Computed values

crystal & space group & theory & remark & result & measured \\
\hline
gallium antimonate (GaSbO$_4$) & Cmmm, No. 65 & r2SCANh & - & calculated smallest direct gap 3.00 eV; calculated SOC-corrected band gap 3.01 eV; ρ 6.64 g/cm³; signed distance to the hull of all other phases (positive above) -102 meV/atom & GaSbO4 (tetragonal, P42/mnm): density 6.57 g/cm³ (powder, from lattice parameters, X-ray density) \\
skutterudite Sn3Ir2Se3 & R-3 & hybrid DFT (HSE06) & - & calculated smallest direct gap 1.10 eV & - \\
antifluorite magnesium germanide & - & hybrid DFT (HSE06) & - & calculated smallest direct gap 1.72 eV; calculated SOC-corrected band gap 0.45 eV; ρ 3.10 g/cm³; signed distance to the hull of all other phases (positive above) -74 meV/atom & smallest direct gap 1.64 eV, band gap 0.54 eV (antifluorite, 298 K, indirect), density 3.09 g/cm³ (cubic) \\
lead sesquioxide (Pb$_2$O$_3$) & P2$_1$/c, No. 14 & hybrid DFT (HSE06) & - & calculated smallest direct gap 2.17 eV & - \\
Ba1 O7 Sr1 Ta2 & Immm, No. 71 & hybrid DFT (HSE06) & - & calculated smallest direct gap 4.23 eV; ρ 7.32 g/cm³; signed distance to the hull of all other phases (positive above) -16 meV/atom & - \\
rhodium diarsenide (RhAs$_2$) & P2$_1$/c, No. 14 & DFT (r2SCAN) & - & calculated smallest direct gap 0.54 eV & optical gap 1.15 eV (300 K, direct) \\
AgCd2InS4 & Cm & hybrid DFT (HSE06) & - & calculated smallest direct gap 1.26 eV; calculated SOC-corrected band gap 1.25 eV; ρ 4.74 g/cm³; signed distance to the hull of all other phases (positive above) 24 meV/atom & - \\
La2 O4 Pt1 & I4/mmm, No. 139 & hybrid DFT (HSE06) & - & calculated smallest direct gap 2.29 eV & - \\
Ag2 Ga1 In1 Se4 & I$\bar{4}$, No. 82 & hybrid DFT (HSE06) & - & calculated smallest direct gap 1.19 eV & AgGa0.5In0.5Se2 (alloy, I-42d): band gap 1.4 eV (optical transmission edge) \\
Li3 Pr1 S3 & R$\bar{3}$, No. 148 & hybrid DFT (HSE06) & 4f levels left out & calculated smallest direct gap 3.94 eV; calculated SOC-corrected band gap 3.66 eV & - \\
CsZnP & P63/mmc & r2SCAN+rVV10 & - & calculated smallest direct gap 1.12 eV & - \\
Cu2 Hg1 S3 Se1 Sn1 & Cm, No. 8 & HSE06+D3 & - & calculated smallest direct gap 0.78 eV; ρ 6.03 g/cm³ & - \\
Mo1 O12 P3 Ti1 & R3c, No. 161 & hybrid DFT (HSE06) & - & calculated smallest direct gap 1.55 eV & - \\
LiScSiO4 & Pnma & hybrid DFT (HSE06) & - & calculated smallest direct gap 6.65 eV & - \\
zircon-type yttrium arsenate & I4$_1$/amd, No. 141 & hybrid DFT (HSE06) & - & calculated smallest direct gap 6.19 eV; calculated SOC-corrected band gap 6.19 eV; ρ 4.82 g/cm³; signed distance to the hull of all other phases (positive above) -177 meV/atom & density 4.866 g/cm³ (chernovite, single crystal, calculated from X-ray cell) \\
Bi2 Cd1 O2 Se2 & P4$_2$/nmc, No. 137 & hybrid DFT (HSE06) & - & calculated smallest direct gap 2.15 eV & - \\